| Crystal | Space group | System | Theory | Remark | Result | experiment |
|---|---|---|---|---|---|---|
| α-molybdenum(III) chloride | #12 | 2D form, thickness 1 layer | DFT-LDA | - | E_vac − E_CBM 5.3 eV | - |
| epsilon-indium(II) selenide | - | 2D form, thickness 1 layer | PBE+D3 | - | E_vac − E_CBM 4.3 eV | InSe (layered, R3m): electron affinity = 4.45 eV (few layers) |
| trigonal ordered Mo0.5W0.5TeSe | #156 | Se-site As (As_Se) (next to 3 W), As doping level: 25% | rev-vdW-DF2 | - | unit cell dimension a 3.419 Å; unit-cell edge length c 13.39 Å; mean dopant–neighbour distance over the 3 closest atoms 2.557 Å; change in cell volume per atom -1.033 % | - |
| trigonal CaZn2As2 (10-11) surface | #164 | film 12.9 angstroms in thickness | HSE06@PBE | - | IP 5.0 eV | - |
| cubic Ca2CrReO6 | #225 | - | SCAN | doubtful | net magnetic moment μ 0.1 μB per atom | - |
| monoclinic MgIn2Sb | #8 | - | GGA-PBEsol | - | V/N 25 Å3/atom | - |
| rhombohedral ordered Sc0.5Al0.5N | #160 | neutral F at an interstitial site (F_i), periodic cell with 28 atoms | DFT-LDA | - | M_tot per cell 1 μ_B; largest local magnetic moment (spin contribution) 0.109 μ_B | - |
| C15 HfZn2 | #227 | neutral Zn-on-Hf antisite (Zn_Hf), 24-atom supercell, Hf-rich conditions | PW91 | doubtful: it includes the strain energy of another functional's geometry | E_f 0.7 eV | - |
| rhombohedral Ga4Al3PAs6 | #160 | - | GGA-PBEsol | - | bulk modulus B 72 GPa | - |
| tetragonal MgTaNbO6 (100) surface | #113 | film 7.1 angstroms in thickness | HSE06@PBE | doubtful: the step to a band edge, which was taken from another method's bands, may not hold here | theoretical smallest direct gap 4.876 eV | - |
| IrCoGeSi | P21 | (100) surface, 18.4 Å film | r2SCAN meta-GGA | - | DOS within ~0.2 eV of EF 0.511 states/eV per atom | - |
| orthorhombic RhCo2 | #71 | - | GGA-PBEsol | - | V/N 12 Å3/atom | - |
| orthorhombic HfWO5 | #51 | W-site Mo (Mo_W), 1 in every 4 substituted | GGA-PBEsol | doubtful | substitutional energy 0.9 eV | - |
| monoclinic ordered MgGa0.5Al1.5O4 | #8 | neutral O-site vacancy (V_O) (site 2 of 8), periodic cell with 28 atoms | HSE06 hybrid DFT | - | theoretical largest energy gap near the Fermi level 2.992 eV; theoretical energy of the lowest unoccupied state relative to the highest occupied state 1.848 eV | - |
| monoclinic TiNb2TaC4 | #10 | neutral Nb-site vacancy (V_Nb) (site 1 of 2), 32-atom supercell, elemental reference states | GGA-PBEsol | - | E_f 5.7 eV | - |
| tetragonal Cu2GeSe4 | #121 | - | DFT-LDA | - | DOS within ~0.2 eV of EF 0.726 states/eV per atom | - |
| trigonal LiTi3S6 | #164 | Ti-site vanadium (site 1 of 2), 1 in every 12 substituted | HSE06 hybrid DFT | - | M_tot per cell 2.965 μ_B; largest local magnetic moment (spin contribution) 1.996 μ_B | - |
| trigonal In6AsP2Sb3 (10-10) surface | #157 | film 6.7 angstroms in thickness | WC | - | IP 5.0 eV | - |
| hexagonal Ti3AgS3 (0001) surface | #194 | film 11.2 angstroms in thickness | DFT-LDA | - | WF 4.4 eV | - |
| orthorhombic W2MoVS8 | #25 | W-site Al (Al_W) (site 2 of 2), 1 in every 4 substituted | PBE+D3(BJ) | - | DOS within ~0.4 eV of EF 0.333 states/eV per atom; electron spin polarization in an energy window around EF 5.51 %; M_tot per cell 0.948 μ_B; largest local magnetic moment (spin contribution) 0.315 μ_B | - |
| monoclinic ordered Zr0.5Ti0.5O2 (001) surface | #12 | film 13.0 angstroms in thickness | GGA-PBEsol | - | IP 6.7 eV | - |
| C15 CaAl2 | Fd-3m | Pb substituting for Al, 1 in 32 | GGA-PBEsol | - | substitutional energy 0.3 eV | - |
| rhombohedral ZnSnAsSb | #160 | - | rev-vdW-DF2 | doubtful | DOS within ~0.2 eV of EF 0.049 states/eV per atom | - |
| orthorhombic Ni3Sn | #59 | - | PET-OMAD-S (machine-learned potential) | - | V/N 12 Å3/atom | Ni3Sn (Fm-3m): volume = 13.37 Å³/atom (diffraction) |
| Mo2S3Se | C2/m | sheet, 2 layers | PBE+D3(BJ) | doubtful | electron effective mass 0.64 m_e | - |
| trigonal SnO2 (tin(IV) oxide) | #152 | - | GGA-PBE | - | V/N 18 Å3/atom | SnO2 (P42/mnm): volume = 11.92 Å³/atom (diffraction) |
| L10 AuCu (110) surface | #123 | film 12.3 angstroms in thickness | r2SCAN meta-GGA | doubtful | DOS within ~0.2 eV of EF 0.252 states/eV per atom | - |
| orthorhombic TiGeSi (110) surface | #43 | film 6.4 angstroms in thickness | GGA-PBEsol | - | WF 4.3 eV | - |
| Nb2AsP | Imm2 | Ge substituting for As, 20% Ge | GGA-PBE | doubtful | DOS within ~0.4 eV of EF 0.347 states/eV per atom | - |
| low cristobalite (silicon(IV) oxide) | - | (001) surface, film 5.3 angstroms in thickness | RPBE | - | theoretical smallest direct gap 3.340 eV | bulk SiO2 (P42/mnm): optical gap = 8.75 eV (single crystal, 290 K, optical absorption threshold) |
| cubic AlP (aluminum monophosphide) | #205 | neutral P-site vacancy (V_P), periodic cell with 32 atoms | GGA-PBEsol | - | M_tot per cell 0.998 μ_B; largest local magnetic moment (spin contribution) 0.043 μ_B | - |
| monoclinic Cd3S2Se | #8 | neutral Cd-site vacancy (V_Cd) (site 5 of 6), periodic cell with 36 atoms | PW91 | - | theoretical largest energy gap near the Fermi level 1.075 eV; theoretical energy of the lowest unoccupied state relative to the highest occupied state 0.000 eV | - |